Computed values

Task: estimate the DFT-LDA result for InAlAsSb in P3m1.
Answer: volume 27.8 Å³ per atom

Q: What does DFT (PBE) give for HfRh3 in Pm-3m (at 12 GPa)?
A: The density of states within about 0.2 eV of the Fermi level is 0.829 states/eV per atom and the mean Fermi velocity is 4.503 10⁵ m/s.

When unstrained ZnS (P63mc) is measured, the volume is 19.81 Å³/atom (diffraction).
Q: What does Stillinger-Weber (force field) give for wurtzite ZnS in #186 (biaxially strained by +2.4% in the (0001) plane)?
A: The volume is 20.2 Å³ per atom.

Q: What does SevenNet-l3i5 (machine-learned potential) give for BiNaF2Br2 in #99 (biaxially strained by +2% in the (001) plane) (remark: without LO-TO splitting)?
A: The highest zone-center phonon is 255 cm⁻¹.

Q: What does PBE+SOC give for NbLiO2 in #194 (pressurized to 3 GPa)?
A: The theoretical smallest direct gap is 1.595 eV.

Q: What does DFT (PBE) give for AlMn2Sb in #4 (ε_[001] = +1%, uniaxial)?
A: The lattice constant a is 4.924 Å, the lattice constant b is 4.981 Å, the lattice constant c is 4.993 Å, the density is 7.015 g/cm³, the mean distance to the nearest neighbour is 2.541 Å and the shortest distance from Al to its first shell of neighbours is 2.522 Å.

Task: estimate the Tersoff (force field) result for Ge5Si9 in #5 (biaxially strained by +1.6% in the (001) plane).
Answer: volume 21.3 Å³ per atom

Q: What does r2SCAN+rVV10 give for HfAl2SrO6 in #123?
A: The theoretical band gap is 2.60 eV.